Computed values

compound & space group & system & method & remark & result & lab value \\
\hline
LiAlAs2O7 & C2, #5 & - & PBE & - & calculated Eg 3.05 eV & - \\
TiTaC2 (titanium tantalum carbide) & R-3m, #166 & - & PBE & - & ΔEf -0.82 eV atom⁻¹ & - \\
SbVC2 & P63mc & - & r2SCAN+rVV10 & doubtful: it includes the strain energy of another functional's geometry & ΔEf 0.75 eV atom⁻¹ & - \\
Ba2In2O5 (barium indium oxide) & Ima2, #46 & uniaxial strain ∥ [100]: -2% & HSE06@PBE & - & calculated Eg 2.37 eV & Ba2In2O5 (Ima2): optical gap 2.94 eV (at an unstated temperature, by diffuse reflectance spectroscopy, on a polycrystal) \\
BaSc2NbO6 (barium scandium niobium oxide) & R32, #155 & - & PBEsol & - & ΔEf -2.92 eV atom⁻¹ & - \\
Hf8Al4CN3 & P-3m1, #164 & - & PBEsol & - & ΔEf -1.08 eV atom⁻¹ & - \\
B2 CoGa & Pm-3m & +1.6% uniaxial strain along [111], other dimensions held & r²SCAN & - & near-Fermi-level density of states (DOS, window half-width ≈ 0.2 eV) 0.529 states/eV per atom; avg. Fermi velocity vF 2.573 10⁵ m/s; strain energy 2.540 meV atom⁻¹; σ_uniaxial (tensile > 0) 5.411 GPa & - \\
SiC & P63/mmc & - & r²SCAN & doubtful: it includes the strain energy of another functional's geometry & ΔEf 0.50 eV atom⁻¹ & SiC (cubic, beta, F-43m): formation enthalpy -65.3 kJ/mol (298.15 K) \\